C22F14 (space group C2/m) (under an applied pressure of 4 GPa) was studied in optPBE-vdW, where its calculated minimum direct band gap equals 2.122 eV. In the lab, C22F14 (P21/c) shows an optical gap of 1.78 eV (film, spectroscopic ellipsometry).
C8H6N2O2S4 (space group P-1) was studied in r2SCAN+rVV10, where its calculated minimum direct band gap equals 1.317 eV.
La5KS8 (lanthanum potassium sulfide) (space group I-4) was studied in HSE, where its calculated minimum direct band gap equals 2.840 eV.
Within HSE, Ca2HgO2I2 (space group C2/m) is found to have a calculated minimum direct band gap of 3.703 eV and a median of the energy distribution of optical transitions of 7.269 eV.
Within HSE03, Pb3WO6 (lead tungsten oxide) (space group Fm-3m) (under an applied pressure of 6 GPa) is found to have a calculated minimum direct band gap of 0.750 eV.
RbCdCl2Br (space group P4/mmm) (uniaxially strained by +2% along [001], zero transverse strain) was studied in r2SCAN0, where its calculated minimum direct band gap equals 4.379 eV, its strain energy equals 1.705 meV/atom and its uniaxial stress (tension positive) equals 1.078 GPa.
Within HSE06@PBE, LiBiO3 (lithium bismuth oxide) (space group R3c) (in the LiNbO3 lattice) is found to have a calculated minimum direct band gap of 2.284 eV. When unstrained LiBiO3 (Pccn) is measured, the band gap is 1.63 eV.
Within r²SCAN, MgZn3Se2Te2 (space group Cmm2) is found to have a calculated minimum direct band gap of 1.621 eV.